DFT results

crystal  symmetry  system  functional  remark  result  lab value
CsScCdF6  P312  -  PET-MAD-S 1.6 (machine-learned potential)  -  elastic constant C44 11.84 GPa; Poisson's ratio (Hill average) 0.352; longitudinal speed of sound in a polycrystal 3.479 km/s; transverse speed of sound in a polycrystal 1.664 km/s; elastic Debye temperature 204.4 K  -
wurtzite GaN  -  biaxially strained by +3% in the (101̄0) plane, cell otherwise fixed  mBJ  -  calculated band gap 2.63 eV  unstrained GaN (P63mc): band gap = 3.42 eV (direct)
BaAgP  P6̄m2, no. 187  -  TASK  -  calculated smallest direct gap 1.414 eV  -
Zr₂AuCu  Cmmm, no. 65  -  DFT-r2SCAN  -  formation energy -0.29 eV/atom  -
Al₂CS  P4̄m2, no. 115  -  SCAN  -  hole mass (harmonic mean over directions) 0.487 m_e  -
Ta₃As  Pm3̄n, no. 223  at the lattice parameters of V₃As  DFT-PBEsol  doubtful  density of states within about 0.2 eV of the Fermi level 0.350 states/eV per atom  -
ZrTiSe4  P2/m  -  DFT (LDA)  -  formation energy -1.23 eV/atom  -
Ba₂OsBiO₆  R3̄, no. 148  -1.5% uniaxial deformation along [11̄00]  DFT-HSE06  not the ground state  magnetic moment 0.30 μB/atom  -
Ba₂AlNbO₆  Fm3̄m, no. 225  at 1.5 GPa  DFT-PBEsol  -  static dielectric constant 25.1  -
BaSrPF  P4/nmm, no. 129  -  DFT-r2SCAN  -  density 4.099 g/cm³; mean distance to the nearest neighbour 2.848 Å; lattice constant a 5.152 Å; lattice constant c 8.392 Å; mean distance from the P site to its 4 nearest neighbours 3.020 Å  -
VNiGa₂  P4/mmm, no. 123  -  DFT (LDA)  -  volume 12.3 Å³/atom  -
Nb2PtAl3  Cmmm  -  PET-OMat-S (machine-learned potential)  without LO-TO splitting  highest zone-center phonon 334 cm-1  -
Ru₂Si  Fm3̄m, no. 225  -  DFT-PBEsol  without LO-TO splitting  highest zone-center phonon 406 cm-1  -
CdI2-type SiS₂  -  +1% uniaxial deformation along [112̄0]  HSE06+D3  -  calculated smallest direct gap 2.889 eV; energy relative to the unstrained cell 1.121 meV/atom; uniaxial stress, positive in tension 1.968 GPa  -
Ca₂LaN₂  R3̄m, no. 166  -  HSE06+D3(BJ)  -  lowest optical phonon at the zone centre (negative if imaginary) 60.65 cm⁻¹  -
Na₂CaCd₂Te₄  C2/m, no. 12  -  DD-PBE0  -  calculated band gap 2.06 eV  -
Mg2PtZn  P4/mmm  -  DFT-r2SCAN  -  volume 16.1 Å³/atom  -
AlTiTa  P4/nmm, no. 129  -  MACE-MPA-0 (machine-learned potential)  -  bulk modulus 130 GPa  -
Cs₂ZrBr₅I  I4mm, no. 107  -  SevenNet-l3i5 (machine-learned potential)  -  bulk modulus 9 GPa  -
TaW₃  Immm, no. 71  -  DFT-PBEsol  without LO-TO splitting  highest zone-center phonon 217 cm-1  -
W₃CuAl₂  P2/m, no. 10  -  DFT-HSE06  -  calculated band gap 0.00 eV  -
LaScCuSi₂  I4̄m2, no. 119  -  DFT-HSE06  -  calculated band gap 0.00 eV  -
Ga₂AlBN₄  P4̄2m, no. 111  -  DFT-r2SCAN  -  electron effective mass 0.29 m_e  -
Y2Cu2GeSn  P-6m2  -  vdW-DF3-opt2  -  volume 20.1 Å³/atom  -
KLiPdCl₆  P312, no. 149  biaxially strained by -2.4% in the (112̄0) plane, cell otherwise fixed  DFT-r2SCAN  without LO-TO splitting  highest zone-center phonon 353 cm-1  -
TiC  P6̄m2, no. 187  -  DFT-HSE06  -  volume 10.6 Å³/atom  TiC (Fm-3m): volume = 10.13 Å³/atom (diffraction)
Sr₂Mg₂SiGe  P4mm, no. 99  -1.5% uniaxial deformation along [110]  WC  -  density of states within about 0.2 eV of the Fermi level 0.105 states/eV per atom  -
Pb₄SnTe₅  R3̄m, no. 166  -1% (0001) biaxial strain  HSEsol  -  calculated smallest direct gap 0.879 eV  Pb0.8Sn0.2Te (alloy, Fm-3m): band gap = 0.21 eV (300 K, p-type, electrolyte contact, near-surface region, capacitance-voltage extrapolation)
MgCdGe₂As₄  I4̄, no. 82  -  DFT-r2SCAN  -  lowest optical phonon at the zone centre (negative if imaginary) 59.10 cm⁻¹  -
ScIrRhGa  F4̄3m, no. 216  -  r2SCAN+SOC  -  density of states within about 0.2 eV of the Fermi level 0.154 states/eV per atom  -
V₂RhC  R3̄m, no. 166  -  mBEEF  doubtful: it includes the strain energy of another functional's geometry  formation energy -0.52 eV/atom  -
CdSnPAs  I2₁2₁2₁, no. 24  -  DFT-PBEsol  -  shear modulus (Hill average) 26.39 GPa; Young's modulus (Hill average) 68.90 GPa; Poisson's ratio (Hill average) 0.305; longitudinal speed of sound in a polycrystal 4.227 km/s; transverse speed of sound in a polycrystal 2.237 km/s; elastic Debye temperature 249.6 K  -